{"formula": "HfTaWMo", "sg": "Pmmm", "xc": "PET-MAD-S 1.6 (machine-learned potential)", "Voigt–Reuss–Hill shear modulus [GPa]": 52.52, "Young's modulus E in the Hill approximation [GPa]": 142.9, "VRH Poisson's ratio": 0.360, "longitudinal wave velocity of the polycrystalline aggregate [km s⁻¹]": 3.982, "polycrystalline shear wave velocity [km s⁻¹]": 1.861, "Debye temperature derived from elastic moduli [K]": 240.3}
{"formula": "strontium aluminum tin silicide SrAl2SnSi", "sg": "I4mm", "xc": "HSE06 hybrid DFT", "remark": "doubtful: it relaxed to a cell whose proportions differ from the given one's by over 8%", "frequency of the lowest Γ-point optical mode (negative values denote imaginary frequencies) [1/cm]": 82.55}
{"formula": "AlGaNa2S3Te", "sg": "P1", "xc": "r2SCAN meta-GGA", "average volume per atom [Å³/atom]": 25}
{"formula": "hafnium tantalum tungsten carbide Hf2TaWC4", "sg": "I4/mmm", "xc": "TPSS", "DOS within ~0.2 eV of EF [states/eV per atom]": 0.279}
{"formula": "sodium barium mercury arsenide NaBaHgAs", "sg": "F-43m", "xc": "TASK", "calculated band gap [eV]": 1.5}
{"formula": "PdAl intermetallic", "sg": "Pmmn", "xc": "EAM (force field)", "remark": "doubtful: it relaxed to a cell whose proportions differ from the given one's by over 8%", "average volume per atom [Å³/atom]": 16}
{"formula": "cadmium zinc indium oxide CdZn2In2O6", "sg": "R3m", "case": "(11-20) biaxial strain, ε = -1.5%", "xc": "HSE06 hybrid DFT", "calculated minimum direct band gap [eV]": 2.095, "E(ε) − E(0) [meV atom⁻¹]": 3.440, "mean in-plane stress σ∥ (positive = tensile) [GPa]": -2.703}
{"formula": "B2 MnNi", "case": "+0.8% strain applied along the [110] axis", "xc": "DFT-LDA", "DOS within ~0.2 eV of EF [states/eV per atom]": 0.789, "average Fermi velocity [10⁵ m/s]": 3.278, "spin polarisation of the electronic states near the Fermi level [%]": -64.78, "largest single-site spin moment (m_max) [μB]": 3.355, "E(ε) − E(0) [meV atom⁻¹]": -0.151, "uniaxial normal stress (compression negative) [GPa]": 0.539}
{"formula": "Cl4Cs3Fr3H2", "sg": "C2/m", "xc": "OFR2", "electron effective mass m* [m_0]": 0.49}
{"formula": "O4SiZn2", "sg": "I-42m", "case": "at 3 GPa", "experiment": "O4SiZn2 (R-3) at ambient pressure: volume 12.52 Å³/atom (diffraction)", "xc": "TM", "average volume per atom [Å³/atom]": 12}
{"formula": "AsB2Bi3Ga2", "sg": "C2", "xc": "PET-OMAD-S (machine-learned potential)", "average volume per atom [Å³/atom]": 23}
{"formula": "BaCu2GeSe4", "sg": "I222", "case": "(001) biaxial strain, ε = +0.75%", "experiment": "unstrained BaCu2GeSe4 (trigonal, P31): band gap 1.88 eV (single crystal)", "xc": "r²SCAN+rVV10", "calculated band gap [eV]": 0.3}
{"formula": "CsSnF2Br", "sg": "Cm", "case": "+0.75% uniaxial strain along [010]", "xc": "DFT (PBEsol)", "frequency of the lowest Γ-point optical mode (negative values denote imaginary frequencies) [1/cm]": 45.89, "direction-averaged optical dielectric constant": 3.270, "n_avg (long-wavelength limit, mean over directions)": 1.808}
{"formula": "Al4InPSb4", "sg": "R3m", "xc": "MACE-MPA-0 (machine-learned potential)", "remark": "without LO-TO splitting", "highest-frequency Γ mode without LO–TO splitting [1/cm]": 381}
{"formula": "Hf3TaN", "sg": "Pm-3m", "xc": "DFT (PBEsol)", "frequency of the lowest Γ-point optical mode (negative values denote imaginary frequencies) [1/cm]": 120.6}
{"formula": "Y4ScAl5 intermetallic", "sg": "P4/mmm", "xc": "PET-OMat-S (machine-learned potential)", "remark": "without LO-TO splitting", "highest-frequency Γ mode without LO–TO splitting [1/cm]": 260}
{"formula": "beryllium mercury zinc telluride Be2HgZn3Te6", "sg": "P3m1", "xc": "MS0", "remark": "doubtful: it includes the strain energy of another functional's geometry", "formation energy per atom [eV per atom]": -0.4}
{"formula": "barium sulfide Ba6S5", "sg": "C2/m", "xc": "r2SCAN meta-GGA", "remark": "without LO-TO splitting", "highest-frequency Γ mode without LO–TO splitting [1/cm]": 208}
{"formula": "SrNi2Si2N", "sg": "I4/mmm", "case": "+2% uniaxial strain along [100]", "xc": "r2SCAN meta-GGA", "frequency of the lowest Γ-point optical mode (negative values denote imaginary frequencies) [1/cm]": 137.6}
{"formula": "TiCu3Al4 intermetallic", "sg": "P4/mmm", "case": "cell parameters taken from TiCu3Zn4", "xc": "r2SCAN meta-GGA", "DOS within ~0.2 eV of EF [states/eV per atom]": 0.557}
{"formula": "indium gallium aluminum nitride InGaAl2N4", "sg": "P-42m", "case": "(110) biaxial strain, ε = +2.4%", "xc": "PET-OMat-S (machine-learned potential)", "isotropic average of the lattice thermal conductivity tensor at 300 K [W/m·K]": 60.23, "κ_lat ⊥ c at 300 K [W/m·K]": 64.92, "c-axis κ_lat at 300 K [W/m·K]": 50.86, "average lattice thermal conductivity of the isotopically pure crystal at 300 K [W/m·K]": 61.13}
{"formula": "tantalum iridium silicide TaIrSi2", "sg": "Pmc21", "xc": "HSE06 hybrid DFT", "formation energy per atom [eV per atom]": -0.4}
{"formula": "La2PtAu intermetallic", "sg": "R-3m", "xc": "HSE06 hybrid DFT", "compression modulus [GPa]": 63}
{"formula": "indium scandium aluminum oxide In2ScAlO6", "sg": "R-3", "xc": "DFT-LDA", "remark": "doubtful: it includes the strain energy of another functional's geometry", "formation energy per atom [eV per atom]": -2.6}